Calculated properties

Crystal & Space group & System & Theory & Remark & Result & experiment \\
\hline
Cd$_{3}$HgSTe$_{3}$ & #156 & -0.5% uniaxial strain along [11-20] & r²SCAN & - & strain energy E$_{s}$ 0.101 meV atom⁻¹; σ$_{uniaxial}$ (tensile > 0) -0.198 GPa & - \\
InBN$_{2}$ & #115 & at 4.5 GPa & GGA-PBEsol & - & V/N 9.7 Å³/atom & - \\
In$_{2}$GaSe$_{3}$ & #12 & - & HSE06+D3(BJ) & - & m$_{e}$* 0.19 m_0 & - \\
LuCuO2 & R-3m & - & r2SCAN+D3(BJ)-ATM & - & V/N 14.4 Å³/atom & - \\
Hf$_{2}$CN$_{4}$ & #164 & - & PBE0 & - & calculated band gap E$_{g}$ 4.33 eV & - \\
CsPbBr$_{3}$ & #140 & - & optB88-vdW & - & ΔE$_{f}$ -1.61 eV/atom & - \\
InSbSeTe2 & C2/m & +2% uniaxial strain along [010] & rVV10 & - & maximum first-shell Se–neighbour separation r$_{max}$ 3.274 angstrom; mean lateral strain ε$_{lat}$ -0.749 % & - \\
MgY$_{2}$GeO$_{6}$ & #148 & - & GGA-PBEsol & - & min. optical phonon freq. at Γ (imag. as negative) 83.35 cm⁻¹; relative permittivity ε$_{r}$ (electronic contribution, averaged over directions) 4.324; mean long-wavelength refractive index 2.079; signed birefringence (n$_{ε}$ − n$_{ω}$) -0.047 & - \\
Ga$_{4}$AlP$_{2}$As$_{3}$ & #160 & - & DFT-LDA & doubtful: it includes the strain energy of another functional's geometry & ΔE$_{f}$ -0.38 eV/atom & - \\
MgZn4S3Se2 & R3m & - & GGA-PBEsol & - & min. optical phonon freq. at Γ (imag. as negative) 38.35 cm⁻¹; relative permittivity ε$_{r}$ (electronic contribution, averaged over directions) 6.111; mean long-wavelength refractive index 2.472 & - \\
PbGe3Si & Imm2 & -3% uniaxial strain along [010] & r²SCAN & without LO-TO splitting & highest optical phonon frequency at Γ 420 cm⁻¹ & - \\
LaZn$_{2}$GaGe & #44 & - & GGA-PBEsol & - & V/N 19.1 Å³/atom & - \\
NbPtGa & #216 & - & GGA-PBEsol & without LO-TO splitting & highest optical phonon frequency at Γ 215 cm⁻¹ & - \\
PdSiS$_{3}$ & #12 & - & r2SCAN+rVV10 & - & a-axis lattice constant 14.01 angstrom; cell length b 3.403 angstrom; lattice parameter c 9.081 angstrom; theoretical density 3.697 g/cm3; mean nearest-neighbour distance 2.179 angstrom; conventional unit cell angle β 106.8 degrees & - \\
CaIrN & #131 & - & r²SCAN & - & ΔE$_{f}$ -0.75 eV/atom & - \\
YVS4 & I41/a & - & r²SCAN & - & ΔE$_{f}$ -1.37 eV/atom & - \\
Ca2MgNAs & P4/mmm & - & PET-OMat-S (machine-learned potential) & - & min. optical phonon freq. at Γ (imag. as negative) 19.07 cm⁻¹ & - \\
CrNb$_{2}$CN$_{2}$ & #71 & -3% biaxial strain in the (010) plane & PET-OMat-S (machine-learned potential) & - & highest Gamma-point phonon wavenumber of the calculated cell 716.5 cm⁻¹; strain energy E$_{s}$ 30.28 meV atom⁻¹; mean in-plane stress σ$_{∥}$ (positive = tensile) -17.30 GPa & - \\
YWB$_{4}$ & #191 & - & LDA (VWN)+SOC & - & mean density of states in a window of roughly ±0.2 eV centred on E$_{F}$ 0.284 states/eV per atom & - \\
2H-Ag & - & +1% biaxial strain in the (11-20) plane & HSEsol & - & V/N 17.1 Å³/atom & unstrained Ag (P63/mmc): volume = 17.81 Å³/atom (diffraction) \\
YTa$_{2}$Rh$_{3}$ & #123 & - & HSEsol & - & mean density of states in a window of roughly ±0.2 eV centred on E$_{F}$ 0.633 states/eV per atom & - \\
BaZrO$_{3}$ & #140 & +1.5% shear strain between [110] and [001] & HSE & - & calculated band gap E$_{g}$ 4.68 eV & unstrained BaZrO3 (Pm-3m): band gap = 5.02 eV (powder, diffuse reflectance) \\
SnSi$_{5}$C$_{2}$ & #38 & - & HSE & - & ΔE$_{f}$ 0.43 eV/atom & - \\
BaSr$_{2}$SiO$_{5}$ & #69 & - & optB88-vdW & doubtful & directionally averaged hole effective mass (harmonic mean) 1.110 m_0 & - \\